First-principles data

PET-OMat-S (machine-learned potential) predicts that MoWN2 in P-6m2 (+1% biaxial strain in the (0001) plane) has an average volume per atom of 10 Å^3/atom.
DFT (PBEsol) predicts that Nb2ZrGeO8 in Pmm2, #25 has an average volume per atom of 11 Å^3/atom.
PET-OMat-S (machine-learned potential) predicts that NbSi2C2Sn in Imm2, #44 (under an applied pressure of 3 GPa) has an average volume per atom of 15 Å^3/atom.
DFT (PBE) predicts that MgZnI4 in I41/amd, #141 has an average volume per atom of 35 Å^3/atom.
As measured, AgInSe2 (I-42d) has a volume of 27.00 Å³/atom (diffraction). PET-OMAD-S (machine-learned potential) gives AgInSe2 in I4/mcm, #140 an average volume per atom of 22 Å^3/atom.
MACE-MPA-0 (machine-learned potential) gives MoCrO6 in Amm2 (+0.75% biaxial strain in the (001) plane) an average volume per atom of 16 Å^3/atom.
DFT-LDA gives GaSb an average volume per atom of 28 Å^3/atom.
DFT-LDA predicts that Ga2AlAs2Sb in Cm, #8 has an average volume per atom of 24 Å^3/atom.